DFT results

Task: estimate the r2SCAN+rVV10 result for perovskite KFeF3.
Answer: DOS spin polarization near EF -100 % and maximum spin magnetic moment on a single atom 3.591 Bohr magnetons
When it is measured, the ordered moment is 4.42 μB (for Fe).

Q: What does MS0 give for HfTa [Pm-3m]?
A: The V/N is 19.1 Å³/atom.

Q: What does DFT-PBEsol give for the neutral Rh self-interstitial in Mg2RhGa [P63/mmc] (32-atom supercell, referenced to the pure elements)?
A: The E_form is -1.41 eV.

Task: estimate the DFT (r2SCAN) result for a Ge atom occupying a Si lattice site in HfTa2WSi2 [Fmm2] (substitution level 1/12).
Answer: energy of substitution 0.80 eV

Q: What does HISS give for β′-MoO3?
A: The calculated largest spacing between adjacent energy levels near the Fermi level is 3.404 eV and the calculated E_gap (HOMO-LUMO) is 3.404 eV.
In the lab, MoO3 (α, Pnma) shows a band gap of 3.1 eV.

Q: What does EV93 give for a 2D sheet of ScSbS3 [P21/m] (N = 2 layers)?
A: The electron affinity is 4.30 eV.

Q: What does r2SCAN+SOC give for Sb substituting for Ge (site 5 of 8) in Sn3Si5Ge8 [R3m] (1 in 24)?
A: The density of states within about 0.4 eV of the Fermi energy is 0.142 states/eV per atom.

Task: estimate the DFT-PBEsol result for a neutral Ni vacancy (site 1 of 5) in FeNi14Si [P4/mmm] (32-atom cell).
Answer: density of states within about 0.4 eV of the Fermi energy 1.239 states/eV per atom, DOS spin polarization near EF -43.05 %, cell spin magnetic moment 17.7 Bohr magnetons and maximum spin magnetic moment on a single atom 2.680 Bohr magnetons

Task: estimate the DFT (LDA) result for Pd3AgZn [C2/m].
Answer: density of states within about 0.4 eV of the Fermi energy 0.496 states/eV per atom

Task: estimate the DFT (r2SCAN) result for Y2Pd6B(10-11) surface [R-3m] (t_film = 9.7 Å).
Answer: surface energy per unit area 1.28 J/m2

Task: estimate the HISS result for WMn2Si [Fm-3m].
Answer: calculated band-gap energy 0.00 eV

Task: estimate the r2SCAN0 result for Sb substituting for Bi (site 2 of 3) in Bi2Te [P-3m1] (1 in 24).
Answer: calculated E_gap (HOMO-LUMO) 0.160 eV

Q: What does DFT-PBEsol give for TiBi2(100) surface [Fddd] (t_film = 7.2 Å)?
A: The surface energy per unit area is 0.88 J/m2.

Q: What does DFT-PBEsol give for a (110) film of K2CuO2 (about 11 Å thick (on the ordered crystal's own axes))?
A: The lattice parameter along the a axis is 5.471 Å, the unit-cell edge length b is 12.87 Å, the ⟨dNN⟩ is 2.101 Å and the thickness excluding van der Waals radii is 8.162 Å.

Q: What does DFT (r2SCAN) give for the neutral Ba vacancy in Ba2Pd4GaSb3 [P-4m2] (cell size N_atoms = 30)?
A: The density of states within about 0.4 eV of the Fermi energy is 0.521 states/eV per atom.

Task: estimate the HSE06+D3(BJ) result for Hf3Zr2S6Se4 [P3m1].
Answer: calculated largest spacing between adjacent energy levels near the Fermi level 0.852 eV and calculated E_gap (HOMO-LUMO) 0.852 eV

Q: What does DFT (r2SCAN) give for a neutral Zn vacancy in MgCd2ZnSe4 [P-42m] (32-atom cell)?
A: The average nearest-neighbor outward relaxation at the defect site is -0.049 Å and the max. displacement of host atoms is 0.072 Å.

Q: What does r2SCAN+D3(BJ)-ATM give for a Zr atom occupying a Ti lattice site (site 1 of 2) in Cu2Ti3O8 [C2/m] (substitution level 1/6) (remark: not the ground state)?
A: The energy of substitution is -0.24 eV.

Q: What does PET-OMAD-S (machine-learned potential) give for RhAg8 [I4/mmm]?
A: The incompressibility is 125 GPa.

Q: What does HISS give for AgCu5(100) surface [Cmmm] (t_film = 10.9 Å)?
A: The density of states within about 0.2 eV of the Fermi energy is 0.204 states/eV per atom.

Q: What does vdW-DF-C09 give for HfAgZn [I4mm]?
A: The density of states within about 0.4 eV of the Fermi energy is 0.738 states/eV per atom.

Task: estimate the r2SCAN+rVV10 result for the (010) surface of orthorhombic gersdorffite (NiAsS) (t_film = 11.2 Å) (remark: doubtful: it includes the strain energy of another functional's geometry).
Answer: surface energy per unit area 0.95 J/m2

Q: What does optB88-vdW give for Tl4Ga4S6TeSe [Cm]?
A: The electron effective mass is 0.32 m_e.

Task: estimate the r2SCAN+rVV10 result for a Cu atom occupying a Sn lattice site in SnSb2Te4 [R-3m] (substitution level 1/4).
Answer: energy of substitution 1.01 eV